| Crystal | Symmetry | Case | Theory | Remark | Result | experimental value |
|---|---|---|---|---|---|---|
| monoclinic GeP$_8$Si$_5$ | Cc | - | DFT-PBEsol | - | computed band gap 0.53 eV | - |
| Ga5AlN6 | Cm | - | HSE06@PBE | - | computed smallest direct gap 3.310 eV | - |
| trigonal MoS$_4$Se$_4$Sn$_2$Zr | P3m1 | - | DFT (LDA) | doubtful: it includes the strain energy of another functional's geometry | formation energy -0.66 eV/atom | - |
| TiTaO4 | P-421m | -2.25% biaxial strain in the (001) plane | DFT (LDA) | - | density of states within about 0.4 eV of the Fermi level 0.527 states/eV per atom; spin polarisation near the Fermi level 50.23 %; largest spin moment on one atom 0.700 μB | - |
| monoclinic AsB$_2$Bi$_2$In | Cm | - | DFT-r2SCAN | - | formation energy 0.47 eV/atom | - |
| cubic O$_4$Pt$_3$Zn | Pm$\bar{3}$n | cell parameters taken from Pd$_3$ZnO$_4$ | DFT-PBE | - | mean distance to the nearest neighbour 2.089 Å; mean distance from the Pt site to its 4 nearest neighbours 2.032 Å | - |
| trigonal C$_4$GeSi$_4$Sn | P3m1 | - | GFN1-xTB (tight binding) | - | lowest optical phonon at the zone centre (negative if imaginary) 62.49 cm⁻¹ | - |
| triclinic Sb$_2$Sn$_2$Te$_5$ | P1 | - | PET-MAD-S 1.6 (machine-learned potential) | - | volume 34.1 Å³/atom | - |
| NbFeCo3Cu3 | P-4m2 | - | WC | - | density of states within about 0.2 eV of the Fermi level 0.606 states/eV per atom; spin polarisation near the Fermi level -62.27 %; largest spin moment on one atom 2.830 μB | - |
| rhombohedral C | R$\bar{3}$ | - | DFT-PBE | - | static dielectric constant 7.3 | C (diamond, Fd-3m): static permittivity 5.68 (bulk) |
| ZrSi3O8 | Fmm2 | -2% uniaxial strain along [001] | rigid-ion Morse (force field) | - | volume 21.1 Å³/atom | - |
| cubic Se$_2$Ti | Fm$\bar{3}$m | P = 2 GPa | DFT-PBEsol | - | density of states within about 0.2 eV of the Fermi level 1.060 states/eV per atom; mean Fermi velocity 2.476 10⁵ m/s; spin polarisation near the Fermi level 79.15 %; largest spin moment on one atom 0.340 μB | - |
| trigonal Ag$_2$AlAsCo$_2$ | P3m1 | uniaxial ε_[0001] = +4.5%, ε$_⊥$ = 0 | optB86b-vdW | - | density of states within about 0.2 eV of the Fermi level 0.697 states/eV per atom; energy relative to the unstrained cell 8.686 meV/atom; uniaxial stress, positive in tension 3.986 GPa | - |
| ZrNi4As2 | P42/mnm | - | PW91+SOC | - | density of states within about 0.4 eV of the Fermi level 0.724 states/eV per atom | - |
| trigonal Al$_2$Ge$_2$Te$_5$ | P$\bar{3}$m1 | +1.2% isotropic strain within the (0001) plane | DFT (LDA) | - | volume 26.1 Å³/atom | - |
| orthorhombic Au$_2$NbZr | Amm2 | - | DFT-PBEsol | - | density of states within about 0.2 eV of the Fermi level 1.092 states/eV per atom; mean Fermi velocity 2.786 10⁵ m/s | - |
| hexagonal MoN$_2$V | P$\bar{6}$m2 | -1% isotropic strain within the (0001) plane | PET-OMAD-S (machine-learned potential) | - | volume 9.0 Å³/atom | - |
| monoclinic Mo$_2$S$_8$SnTi | C2/m | -0.8% isotropic strain within the (001) plane | DFT-r2SCAN | - | volume 20.3 Å³/atom | - |
| cubic Pt$_2$Si | Fm$\bar{3}$m | - | DFT-PBEsol | - | lowest optical phonon at the zone centre (negative if imaginary) 163.0 cm⁻¹ | - |
| rhombohedral C$_2$GeSi$_2$ | R3m | P = 6 GPa | rev-vdW-DF2 | - | lattice constant a 2.865 Å; lattice constant c 51.46 Å; density 4.163 g/cm³; mean distance to the nearest neighbour 1.891 Å; shortest distance from Si to its first shell of neighbours 1.798 Å; longest distance from Si to its first shell of neighbours 1.952 Å | - |
| rhombohedral O$_3$SiZn | R32 | - | DFT (LDA) | - | volume 8.7 Å³/atom | O3SiZn (C2/c): volume 11.05 Å³/atom (diffraction) |
| Sc5GaN6 | P-6m2 | - | MACE-MPA-0+D3(BJ) (machine-learned potential) | - | lowest optical phonon at the zone centre (negative if imaginary) 118.5 cm⁻¹ | - |
| Li3PSeS3 | Ama2 | - | DFT-PBE | - | volume 20.7 Å³/atom | - |
| cubic Ga$_4$PSb$_3$ | P$\bar{4}$3m | - | DFT (LDA) | - | Poisson's ratio (Hill average) 0.248; Vickers hardness (empirical estimate) 5.634 GPa; longitudinal speed of sound in a polycrystal 4.512 km/s; transverse speed of sound in a polycrystal 2.611 km/s; elastic Debye temperature 292.7 K | - |